Simulation summary

Task: estimate the PBE result for GeSi2O6 in C2 (remark: doubtful).
Answer: hole mass (harmonic mean over directions) 3.405 m_e

Q: What does r²SCAN+D3(BJ) give for TaW2ReS8 in P2/m?
A: The mean distance from the W site to its 6 nearest neighbours is 2.418 Å.

Q: What does rSCAN give for AuBSe2 in P3m1 (biaxially strained by -4.5% in the (0001) plane)?
A: The density of states within about 0.2 eV of the Fermi level is 0.195 states/eV per atom.

Q: What does MACE-MPA-0 (machine-learned potential) give for SrCaNb2O6 in P4/mmm?
A: The lowest optical phonon at the zone centre (negative if imaginary) is -157.8 cm⁻¹.

Task: estimate the LDA result for Co3Ni3Sb2 in P4mm.
Answer: theoretical band gap 0.0 eV

Q: What does PBE give for double perovskite LiSr2ReO6 in Fm-3m?
A: The formation energy is -2.4 eV per atom.

Q: What does LDA give for Tl2TeCl6 in Fm-3m (+1.5% biaxial strain in the (001) plane)?
A: The volume is 26 Å³ per atom.
Experiment gives unstrained Tl2TeCl6 (Fm-3m) a volume of 28.68 Å³/atom (diffraction).

Q: What does PBE+D3(BJ) give for NiSbTe4 in P2/m?
A: The bulk modulus is 58 GPa.